First-principles data

crystal & symmetry & system & measured & theory & remark & result \\
\hline
C$_2$FeN$_2$Se$_2$ & C2/m, monoclinic & - & - & r2SCAN meta-GGA & not the ground state; doubtful: it includes the strain energy of another functional's geometry & enthalpy of formation 0.20 eV/atom \\
SnGe3Si6 & Imm2 & -1.5% biaxial strain in the (100) plane & - & HSE06 hybrid DFT & - & calculated E$_{gap}$ 0.45 eV \\
AgAl$_8$Ti$_2$ & P4/mmm, tetragonal & - & - & DFT (PBEsol) & - & mean atomic volume 16.3 Å³ per atom \\
wurtzite cadmium sulfide & P6$_3$mc, hexagonal & -2% uniaxial deformation along [0001] & - & SCAN & - & elastic strain energy 2.118 meV atom⁻¹; σ (uniaxial, tension positive) -1.283 GPa \\
AlTi$_3$Zn$_2$ & Cmmm, orthorhombic & - & - & r2SCAN meta-GGA & - & lowest Γ-point phonon frequency excluding acoustic modes (imaginary reported as negative) 130.5 1/cm \\
strontium hafnate (SrHfO$_3$) & Cmcm, orthorhombic & +1.5% (010) biaxial strain & SrHfO3 (Pnma): band gap 6.1 eV (film, spectroscopic ellipsometry) & HSE06 hybrid DFT & - & calculated smallest valence-to-conduction band gap at the same k-point 5.499 eV \\
Mg4ZnO5 & Immm & -1% biaxial strain in the (010) plane & - & DFT-LDA & - & elastic strain energy 2.041 meV atom⁻¹; average in-plane stress (tensile positive) -3.638 GPa \\
AsB$_6$N$_2$P$_2$Sb & P1, triclinic & - & - & DFT (PBEsol) & - & mean atomic volume 11.8 Å³ per atom \\